According to DFT (LDA), W2CuPd3 in Pmm2, no. 25 (remark: doubtful: it includes the strain energy of another functional's geometry) has a formation energy of 0.00 eV per atom.
At the r2SCAN+D3(BJ) level, ordered Cd0.25Zn0.75O in Pmm2, no. 25 shows a mean electron effective mass of 0.13 electron masses.
At the hybrid DFT (HSE06) level, Ti3ReNi2 in P4/mmm, no. 123 (+1.5% uniaxial strain along [100]) shows a volume of 14.0 Å³ per atom.
At the r2SCANh level, Cd2SiS4 in I-42m, no. 121 (+3% uniaxial strain along [100], other dimensions held) shows a calculated smallest direct gap of 3.516 eV.
At the OFR2 level, ZrTiSi in I4/mmm shows a formation energy of -0.77 eV per atom.
According to HISS+SOC, SnBi4Se7 in P-3m1, no. 164 (on the lattice of SnBi4S7) has a calculated band gap of 0.38 eV.
At the evGW0@r2SCAN level, SrCaNCl in P6_3mc, no. 186 shows a calculated smallest direct gap of 3.854 eV.
According to hybrid DFT (HSE06), AgCd in P4/mmm, no. 123 has a calculated band gap of 0.00 eV. Experiment gives AgCd (Pm-3m) a band gap of 0 eV (metallic, no gap).
At the r2SCAN+D3(BJ)-ATM level, ordered In0.5Ga0.5BN2 in Amm2, no. 38 (remark: without LO-TO splitting) shows a highest zone-center phonon frequency of 949 cm⁻¹.
At the PBEsol0 level, low cristobalite (SiO2) shows a calculated band gap of 8.22 eV. Experimentally, SiO2 (amorphous, fused silica) has a band gap of 9.0 eV (298 K).
At the optB88-vdW level, 4H-Ag (+2% biaxial strain in the (0001) plane, other dimensions held) shows a lowest optical phonon at the zone centre (negative if imaginary) of 59.20 cm⁻¹.
At the optB88-vdW level, fluorite-type LuH2 in Fm-3m shows a volume of 10.4 Å³ per atom. Experimentally, LuH2 (Fm-3m) has a volume of 10.62 Å³/atom (diffraction).
According to optB88-vdW, PdAuAgIn in P4_2/mmc, no. 131 has a density of states within about 0.2 eV of the Fermi level of 0.370 states/eV per atom.
At the r2SCAN+SOC level, ScTi3 in Cmcm, no. 63 shows a formation energy of 0.05 eV per atom.
According to PBEsol+DMFT, CrAg3S4 in P-43m, no. 215 (on the lattice of CrAg3Se4) has a largest lasting moment of a d shell in the paramagnet of 1.470 μB, a largest instantaneous moment of a d shell of 2.272 μB and a mass enhancement of the quasiparticles of 2.165.
At the TPSS level, K2ZrRuO6 in Fm-3m (remark: doubtful: a missing or small moment may come from starting with too little spin, or none) shows a formation energy of -1.91 eV per atom.
According to DD-r2SCANH+SOC, GaAl3BAs5 in R3m, no. 160 has a calculated smallest direct gap of 0.881 eV.
At the SevenNet-0 (machine-learned potential) level, ordered In0.5Al0.5P in R3m, no. 160 shows a lowest optical phonon at the zone centre (negative if imaginary) of 47.01 cm⁻¹.
According to PET-OMat-S (machine-learned potential), Zr2Pt2GaAs in I-42d, no. 122 has a shear modulus (Hill average) of 56.79 GPa, a Young's modulus (Hill average) of 150.0 GPa, an elastic constant C11 of 200.4 GPa, an elastic constant C12 of 111.7 GPa, an elastic constant C13 of 109.1 GPa and an elastic constant C33 of 195.6 GPa.
According to DFT (LDA), NbWSSe3 in P3m1, no. 156 (+0.8% biaxial strain in the (0001) plane) has a density of states within about 0.2 eV of the Fermi level of 0.519 states/eV per atom.
According to r2SCAN+SOC, HfZrPtS6 in Cm, no. 8 (remark: doubtful) has a hole mass (harmonic mean over directions) of 0.706 m_e.
At the SevenNet-l3i5 (machine-learned potential) level, FeRh3Al2 in P4/mmm shows a lowest optical phonon at the zone centre (negative if imaginary) of 86.76 cm⁻¹.
At the DFT-PBEsol level, BeCd2Zn2Te5 in Imm2, no. 44 (remark: doubtful) shows a static dielectric constant of 11.3.
At the DFT-PBEsol level, scheelite ZrGeO4 shows a shear modulus (Hill average) of 92.12 GPa, a Young's modulus (Hill average) of 243.0 GPa, an elastic constant C11 of 407.1 GPa, an elastic constant C12 of 174.7 GPa and an elastic constant C13 of 136.9 GPa.